Simulation summary

RuCoGaGe (F-43m) by r2SCAN -> N(E) within ~0.2 eV of E_F 0.415 states/eV per atom, average Fermi velocity 2.687 10⁵ m/s
CsCdInP2 (C2/m), (100) surface, 13.7 Å film by HSE06 -> calculated energy band gap 1.38 eV
tetragonal K2NaLiTe2 (P-4m2), neutral lithium vacancy (V_Li), 48-atom supercell, elemental reference states by r²SCAN+D3(BJ)-ATM -> formation energy 2.66 eV
tetragonal HfRh2Zn (P4/mmm), neutral carbon interstitial (C_i), 32-atom supercell, elemental reference states by rev-vdW-DF2 (remark: doubtful: it includes the strain energy of another functional's geometry) -> formation energy 3.24 eV
orthorhombic TaV3Pt4 (Fmm2) by r²SCAN+D3(BJ) -> volume 14.4 A^3/atom
Ag3Sb (P63/mmc) by r2SCAN -> volume 19.4 A^3/atom; vs experiment: Ag3Sb (Pmm2): volume = 18.69 Å³/atom (diffraction)
triclinic Sr2ZnAsBi (P-1), cesium substituting for strontium (Cs_Sr) (3-fold site), 1 in every 12 substituted by PBEsol -> energy of substitution 2.24 eV
tetragonal iron vanadate (FeVO4) (I-4m2), chlorine substituting for oxygen (Cl_O), 1 in every 16 substituted by PBEsol -> a-axis lattice constant 5.795 Å, cell length c 8.133 Å, mean distance between the dopant and its 2 nearest neighbours 2.306 Å
tetragonal Ta2VFe (P4/mmm) by PET-OMat-S (machine-learned potential) (remark: without LO-TO splitting) -> ω_max(Γ) 278 cm⁻¹
beta′-molybdenum trioxide, selenium substituting for molybdenum (Se_Mo) (site 2 of 2), 1 in every 8 substituted by PBEsol -> calculated largest gap near E_F 1.382 eV, calculated energy gap between occupied and unoccupied states 1.382 eV; vs experiment: undoped MoO3 (orthorhombic alpha-MoO3, Pnma): band gap = 3.2 eV
trigonal dihafnium nitride (Hf2N) (P-3m1), (10-10) slab, 16.7 Å thick film by HSE06 -> N(E) within ~0.2 eV of E_F 0.627 states/eV per atom
tetragonal NbNiAl2 (I-4m2), cadmium substituting for aluminum (Cd_Al) (site 2 of 2), 10% Cd substitution by r2SCAN -> N(E) within ~0.4 eV of E_F 0.704 states/eV per atom
tetragonal lead titanate, phosphorus substituting for titanium (P_Ti), 1 in every 8 substituted by HSE06 -> calculated largest gap near E_F 2.521 eV, calculated energy gap between occupied and unoccupied states 0.000 eV, total spin moment per cell 1 Bohr magnetons, largest local spin magnetic moment μ_spin 0.154 Bohr magnetons
cubic Au12Ge (001) surface (Im-3), 3.8 Å thick film by HISS (remark: doubtful: it includes the strain energy of another functional's geometry) -> surface energy per unit area 0.96 J/m2
Si15C (Cmm2), neutral Si vacancy (site 5 of 7), 32-atom cell, Si-rich by SevenNet-l3i5 (machine-learned potential) (remark: doubtful: a label or description may not fit the structure that was computed) -> formation energy 1.85 eV
LiAgPb2Cl6 (R3) by HSE06 -> calculated largest gap near E_F 4.702 eV, calculated energy gap between occupied and unoccupied states 4.702 eV